Simulation summary

Hf3Ti2S5Se5 (space group Cm), -1% biaxial strain in the (010) plane by r2SCAN+D3(BJ) -> maximum distance from Se to its first-shell neighbors 2.693 Å, strain component in the direction normal to (010) 0.263 %
Mg$_2$Hf$_2$Zr (space group I4/mmm) by PET-OMat-S (machine-learned potential) -> bulk elastic modulus 66 GPa
C$_{32}$H$_{22}$O$_2$ (space group P2$_1$/c) by HSE06+D3 -> lattice parameter a 5.665 Å, cell parameter along the b axis 7.559 Å, c lattice constant 25.33 Å, density 1.349 g/cc, mean NN distance 1.145 Å, cell angle beta (conventional cell) 95.72 degrees [lab value: a = 5.729 Å (single crystal, 100 K, single-crystal X-ray diffraction, on the paper's own axes)]
Ni4CoAl5 (space group P4/mmm) by DFT-HSE06 -> computed electronic band gap 0.00 eV
HfTi$_2$Ga$_4$ (space group Immm) by DFT-PBEsol -> softest optical mode frequency at q = 0 (negative if unstable) 65.94 cm⁻¹
ZrMnPt$_2$ (space group P4/mmm), keeping the ZrMnRh$_2$ lattice by PBEsol+DMFT -> largest long-lived d-shell local moment in the paramagnetic state 3.176 μ_B, instantaneous d-shell moment (maximum over sites) 3.399 μ_B
GeBiTe$_3$ (space group R$\bar{3}$), keeping the SiBiTe$_3$ lattice by rev-vdW-DF2 -> computed lowest direct bandgap 0.219 eV
MgCl2 (space group Fm-3m) by DFT-PBEsol -> computed electronic band gap 3.30 eV [lab value: MgCl2 (R-3m): band gap = 9.2 eV]
C$_{24}$H$_{20}$ClNO$_2$Se$_2$ (space group P$\bar{1}$) by r2SCAN+D3(BJ) -> V/N 10.8 Å^3/atom
TiNi$_2$Si$_6$ (space group P$\bar{3}$m1), -3% equibiaxial strain in (0001) by DFT-HSE06 -> computed electronic band gap 0.00 eV
Ga$_5$InP$_4$Sb$_2$ (space group P3m1) by PET-OMAD-S (machine-learned potential) (remark: without LO-TO splitting) -> highest phonon wavenumber at q = 0 (without LO–TO splitting) 351 cm⁻¹
ordered GaAs$_{0.2}$Sb$_{0.8}$ (space group I$\bar{4}$) by LAK -> computed lowest direct bandgap 0.277 eV [lab value: GaAs0.2Sb0.8 (alloy, F-43m): band gap = 0.68 eV (polycrystal, 300 K, optical)]
Ge$_2$N$_2$O (space group Cmc2$_1$), ε = +2% along [010], all other strain components zero by DFT-PBEsol (remark: doubtful) -> harmonic mean of the directional hole effective masses 1.421 m_0
Mo$_4$AlGeC$_2$ (space group P$\bar{6}$m2), +2.4% equibiaxial strain in (10$\bar{1}$0) by DFT-HSE06 -> density of states within about 0.2 eV of the Fermi energy 0.457 states/eV per atom, energy difference ΔE with respect to the unstrained lattice 19.05 meV per atom, mean in-plane stress (negative in compression) 9.220 GPa
InSb5Te9 (space group P3m1) by BEEF-vdW (remark: doubtful: the gap is so narrow that the bands may be crossed or inverted) -> computed electronic band gap 0.12 eV
ordered Sn$_{0.5}$Si$_{0.5}$C$_3$ (space group Amm2), +2% uniaxial strain parallel to [010] by r2SCAN+rVV10 (remark: doubtful: the k-mesh, or the interpolation on it, may be too coarse) -> R(589 nm) 12.47 %, index of refraction n for 589 nm light 1.506, Im(ñ) at 589 nm 0.776
SrPdO$_3$ (space group P6$_3$/mmc) by DFT-HSE06 -> computed electronic band gap 3.17 eV
MgGa6Al (space group P4/mmm), at 10 GPa by AM05 -> computed electronic band gap 0.00 eV
Mn$_2$Co$_3$Si (space group P6$_3$/mmc) by DFT-PBEsol (remark: without LO-TO splitting) -> highest phonon wavenumber at q = 0 (without LO–TO splitting) 488 cm⁻¹
Co$_2$PtPd (space group P4/mmm), NM calculation by r2SCAN-L -> density of states within about 0.4 eV of the Fermi energy 2.162 states/eV per atom
ordered MoSe$_{0.25}$Te$_{1.75}$ (space group P3m1), -1.2% equibiaxial strain in (0001) by r2SCAN+rVV10 -> energy difference ΔE with respect to the unstrained lattice 3.932 meV per atom, mean in-plane stress (negative in compression) -2.017 GPa
CrIn (space group Fd$\bar{3}$m) by mBEEF -> E$_{form}$ 0.15 eV atom⁻¹
Sr4PbSnS6 (space group C2/m) by DFT (LDA) (remark: doubtful) -> conduction-band effective mass 0.21 m_0
TaTi$_3$Al$_8$ (space group Cm) by DFT-r2SCAN -> average nearest-neighbor distance at the 12-coordinate Ta site 2.830 Å